DFT results

At the rSCAN level, SnSi2Ge3 [Cc] (remark: doubtful: it includes the strain energy of another functional's geometry) shows a formation energy of 0.05 eV/atom.

According to DFT-PBE, Cu4AlSi [P-6m2] (on the lattice of Ni4AlSi) has an avg. NN distance r<sub>NN</sub> of 2.358 Å and a mean first-shell distance at the Cu site of 2.553 Å.

According to PET-OMat-S (machine-learned potential), Zr3VN [Cmcm] has a K<sub>0</sub> of 121 GPa.

At the DFT-PBE level, Ta<sub>2</sub>Ti<sub>2</sub>CN [Pm] shows a mean Ta-site bond distance (CN = 3) of 2.175 Å.

At the DFT-PBEsol level, Ge2STe [Pm] (remark: without LO-TO splitting) shows a top zone-centre optical mode of 243 cm^-1.

At the PET-OMat-S (machine-learned potential) level, NbMoO<sub>5</sub> [Amm2] (+2% biaxial (010) strain at constant perpendicular cell length) shows a strain energy of 14.37 meV per atom and an average in-plane normal stress (+ tensile, − compressive) of 7.799 GPa.

At the MACE-MPA-0+D3(BJ) (machine-learned potential) level, CHf<sub>2</sub>O<sub>6</sub> [C2] shows a minimum optical phonon frequency ω<sub>min</sub> at the Γ point (imaginary modes negative) of 68.19 cm^-1.

At the DFT (LDA) level, CuTa2P3F3 [Cm] shows a volume of 15.3 Å^3/atom.

According to MACE-MPA-0+D3(BJ) (machine-learned potential), InSbCl3I3 [P3] has a minimum optical phonon frequency ω<sub>min</sub> at the Γ point (imaginary modes negative) of 39.98 cm^-1.

Experimentally, unstrained RuGe0.5Si0.5 (alloy, P213) has a band gap of 0.2 eV (electrical transport). According to GW (G₀W₀@PBE), ordered RuGe<sub>0.5</sub>Si<sub>0.5</sub> [P2<sub>1</sub>] (-1.6% uniaxial deformation along [010]) (remark: doubtful: the step to a band edge, which was taken from another method's bands, may not hold here) has a calculated E<sub>g</sub>^dir of 0.450 eV.

At the PBE+D3(BJ) level, GeSSe [P3m1] (+1% uniaxial deformation along [1-100]) shows a calculated electronic band gap of 0.00 eV.

According to SevenNet-l3i5 (machine-learned potential), HfTi3Si4 [Pmmm] (+4.5% biaxial strain in the (010) plane) has a strain energy of 13.85 meV per atom and an average in-plane normal stress (+ tensile, − compressive) of 2.137 GPa.

According to DFT-PBEsol, PtNi<sub>3</sub>GeSi<sub>3</sub> [Pm] (-1.5% uniaxial deformation along [100]) has a calculated electronic band gap of 0.00 eV.

According to vdW-DF2, YScInN3 [P3m1] (+1.5% shear strain between [11-20] and [1-100]) has a strain energy of 0.953 meV per atom and a shear stress σ<sub>s</sub> of 1.463 GPa.

At the PET-OMat-S (machine-learned potential) level, ZrHfMo<sub>2</sub>Si<sub>4</sub> [Pmm2] shows a volume of 16.4 Å^3/atom.

According to MACE-MPA-0+D3(BJ) (machine-learned potential), In<sub>2</sub>GaAlSe<sub>6</sub> [P-6m2] has a volume of 24.4 Å^3/atom.